1. AlPSe$_4$ in I$\bar{4}$: DFT-PBEsol formation enthalpy -0.35 eV per atom
2. SnBi$_4$S$_7$ in P$\bar{3}$m1: vdW-DF2 formation enthalpy -0.50 eV per atom
3. NbV$_2$ in Fd$\bar{3}$m: RPA@r2SCAN formation enthalpy -0.06 eV per atom
4. Ta$_2$Si$_3$C$_4$Ge in I$\bar{4}$m2: PBEsol+SOC (remark: doubtful: it includes the strain energy of another functional's geometry) formation enthalpy 0.27 eV per atom
5. MgCd$_2$Ti$_3$Ru$_3$Ir$_3$ in Imm2: MACE-MPA-0 (machine-learned potential) formation enthalpy -0.37 eV per atom
6. LiIn$_2$PS$_2$ in I$\bar{4}$m2: GAM formation enthalpy -0.56 eV per atom
7. SrAu$_2$O$_4$ in I4$_1$/a: PBEsol+D3 (remark: doubtful: it includes the strain energy of another functional's geometry) formation enthalpy -1.30 eV per atom
8. SrMgZn2Ge2 in P-3m1: MS0 (remark: doubtful: it includes the strain energy of another functional's geometry) formation enthalpy -0.33 eV per atom
9. SrYAlGa$_3$ in R3m: r2SCAN+D3(BJ) formation enthalpy -0.51 eV per atom
10. Cd$_5$HgS$_4$Te$_2$ in P3m1: LAK (remark: doubtful: it includes the strain energy of another functional's geometry) formation enthalpy -0.63 eV per atom
11. cadmium orthosilicate (Cd$_2$SiO$_4$) in I$\bar{4}$2d: DFT-r2SCAN formation enthalpy -2.04 eV per atom
12. RbNaCdSnS$_4$ in I$\bar{4}$: DFT-PBEsol formation enthalpy -0.84 eV per atom
13. Na$_2$AcLuS$_4$ in P2/m: rMS-RPBEl formation enthalpy -1.78 eV per atom
14. Cu$_2$Co$_2$PtNi in P4/mmm: DFT (LDA) (remark: doubtful: it includes the strain energy of another functional's geometry) formation enthalpy 0.12 eV per atom
15. Ba2FeAg in R3m: DFT-r2SCAN formation enthalpy 0.19 eV per atom
16. NbTi3Si4 in Pm: DFT-HSE06 formation enthalpy -0.80 eV per atom
17. Ti3Zn2Ge in P4/mmm: DFT-HSE06 (remark: doubtful: it includes the strain energy of another functional's geometry) formation enthalpy -0.29 eV per atom
18. CaIn$_2$Se$_4$ in Fd$\bar{3}$m: DFT-HSE06 formation enthalpy -1.00 eV per atom
19. Y2ZrRh3 in P-3m1: DFT-HSE06 formation enthalpy -0.99 eV per atom
20. Zr3NbC2N2 in P-6m2: DFT-PBEsol formation enthalpy -1.28 eV per atom
21. Li$_3$VSe$_2$Te$_2$ in Cmm2: DFT-r2SCAN formation enthalpy -0.93 eV per atom
22. MgMn3SeSTe2 in Pm: MACE-MPA-0 (machine-learned potential) (remark: not the ground state) formation enthalpy -0.51 eV per atom
23. ReMo$_2$S$_3$Se$_2$Te in Cm: optB88-vdW (remark: doubtful: it includes the strain energy of another functional's geometry) formation enthalpy -0.57 eV per atom
24. beta-gallium(II) sulfide in P6$_3$/mmc, initialized in the P63/mmc phase: r2SCAN+D3(BJ) formation enthalpy -0.82 eV per atom; vs experimental value: formation enthalpy -210 kJ/mol (298 K)